Within r2SCAN+D3, BrInSb2Se4 in C2/m is found to have a mean atomic volume of 27.7 Å³/atom. When it is measured, the volume is 27.35 Å³/atom (293 K, diffraction).
monoclinic NaS2Sb was studied in PBE, where its mean atomic volume equals 24.9 Å³/atom. When NaS2Sb (P-1) is measured, the volume is 23.95 Å³/atom (diffraction).
Ag3O4V in C2/c was studied in revTPSS, where its mean atomic volume equals 14.2 Å³/atom. In experiments on Ag3O4V (C2/c), the volume is 14.58 Å³/atom (100 K, diffraction).
Within PBEsol, scacchite (Cl2Mn) in R-3m is found to have a mean atomic volume of 23.6 Å³/atom.
Ni2Si in Pnma was studied in PET-OMat (a learned potential that was trained on PBE), at its own relaxed structure and not DFT's, where its mean atomic volume equals 10.9 Å³/atom. Experimentally, Ni2Si (Pnma) has a volume of 10.87 Å³/atom (diffraction).
Within PBE, orthorhombic CaCl2 in Pnnm is found to have a mean atomic volume of 29.1 Å³/atom. As measured, CaCl2 (Pnnm) has a volume of 28.09 Å³/atom (diffraction).
Within optB86b-vdW, B33 ZrNi in Cmcm is found to have a mean atomic volume of 16.4 Å³/atom. Measurements on it find a volume of 16.65 Å³/atom (diffraction).
I4Si in Pa-3 was studied in HSE06, where its mean atomic volume equals 54.5 Å³/atom. Experimentally, I4Si (Pa-3) has a volume of 42.98 Å³/atom (diffraction).